Calculated properties

At the r²SCAN level, a (11-20) slab of hexagonal Fe2MnNi in P-6m2 (4.9 Å film) (remark: doubtful) shows a surface energy γ of 1.85 J m-2.

At the MEAM (force field) level, the (10-11) surface of Al in R-3m (12.2 Å film) shows a surface energy γ of 0.63 J m-2. When Al (fcc, Fm-3m) is measured, the mean surface energy is 1.169 J/m² (polycrystal, ultrasonic measurement).

According to LDA, monoclinic Ba4Ca5Se3Te6 in C2 has an enthalpy of formation of -1.81 eV per atom.

At the r²SCAN level, monoclinic AgAu4Ni4PdSr2 in C2 (remark: doubtful: the average over energy may be far from the value at the Fermi level itself, and can even change the other way) shows a D(E) averaged from about 0.4 eV below to about 0.4 eV above EF of 0.911 states/eV per atom.

According to HSE06, a (11-20) slab of rhombohedral In4P3Sb in R3m (4.3 Å film) has an ionization energy of 5.64 eV.

According to PBEsol, a (010) slab of monoclinic Cs2Ge3Te5 in C2/m (4.3 Å film) has an ionization energy of 4.31 eV.

According to r²SCAN+rVV10, a neutral missing S atom (4-fold site) in monoclinic AlKS2 in C2 (32-atom cell, from the pure elements) has an energy of formation of 3.86 eV.

At the PBEsol level, a neutral missing Ce atom in tetragonal CeCo2P2 in I4/mmm (25-atom cell) shows a D(E) averaged from about 0.4 eV below to about 0.4 eV above EF of 1.327 states/eV per atom, a near-EF spin polarization of 6.99 %, a net spin magnetic moment per cell of 7.041 μ_B and a maximum spin magnetic moment on a single atom of 0.651 μ_B.

At the PBEsol level, tetragonal HgTi in P4/mmm shows a V/N of 17.9 A^3/atom. In experiments on it, the volume is 18.29 Å³/atom (diffraction).

According to N12, substitutional Sc on the Ti site in 1T-titanium diselenide (1 in 9) (remark: doubtful: it includes the strain energy of another functional's geometry) has a substitution energy E_sub of -0.31 eV.

According to PET-OMat-S+D3(BJ) (machine-learned potential), a neutral Si-on-Al antisite in KAlSiO4 in I-4 (28-atom cell, from the pure elements) has an energy of formation of 2.58 eV.

According to MACE-MPA-0 (machine-learned potential), PdNi5Te3Se5 in Cm has an enthalpy of formation of -0.29 eV per atom.

According to r²SCAN+D3(BJ)-ATM+SOC, orthorhombic AuCa2Ga in Amm2 has a D(E) averaged from about 0.2 eV below to about 0.2 eV above EF of 0.727 states/eV per atom and an average Fermi velocity of 4.280 10⁵ m/s.

According to PET-MAD-S 1.6 (machine-learned potential), KNa2YBr5Cl in P1 has a K0 of 17 GPa.

According to r²SCAN+rVV10, substitutional Re on the Te site (3-fold site) in rhombohedral As2GeTe4 in R-3m (1 in 16) (remark: doubtful) has a substitution energy E_sub of 1.60 eV.

According to HSE06, the (11-20) surface of FeCo4Ni in P3m1 (6.1 Å film) (remark: doubtful: the run may have ended in a false, metastable or unconverged electronic or spin state) has a vacuum work function of 4.21 eV.